DFT results

Within r2SCAN, monoclinic Ca1 Cu4 Mg1 Sb4 Sr2 [C2/m] (under biaxial strain of +1% in the (001) plane) is found to have a volume of 24.1 Å³ per atom.
Within r2SCAN, orthorhombic C1 Si4 [Imm2] is found to have a volume of 15.6 Å³ per atom.
Within AM05, monoclinic B3 In1 N4 [Cm] is found to have a volume of 10.4 Å³ per atom.
Within LDA, SiSe [C2/m] is found to have a volume of 24.8 Å³ per atom.
trigonal Bi10 La6 Nb1 Ti1 [P-31m] was studied in PET-OMAD-S (machine-learned potential), where its volume equals 28.8 Å³ per atom.
HTT La2NiO4 (under biaxial strain of +1% in the (001) plane) was studied in r2SCAN, where its volume equals 13.6 Å³ per atom. When unstrained La2NiO4 (I4/mmm) is measured, the volume is 13.52 Å³/atom (diffraction).
Within r2SCAN+D3(BJ), tetragonal Al4 As3 Ga1 N2 [I-4m2] (at a pressure of 6 GPa) is found to have a volume of 15.8 Å³ per atom.
trigonal Al2 C2 Mn1 Mo3 [P3m1] was studied in PET-OMat-S (machine-learned potential), where its volume equals 12.8 Å³ per atom.
trigonal S10 Ti4 Zr1 [P-3m1] was studied in r2SCAN+D3(BJ), where its volume equals 19.8 Å³ per atom.
Within r2SCAN, cubic N1 Zn1 [F-43m] is found to have a volume of 11.7 Å³ per atom.
Within WC, tetragonal Co1 Pd1 Pt2 [P4/mmm] is found to have a volume of 14.0 Å³ per atom.
Within PET-OMat-S (machine-learned potential), orthorhombic Nb1 Si4 Ti2 Zr1 [Pmmm] is found to have a volume of 15.9 Å³ per atom.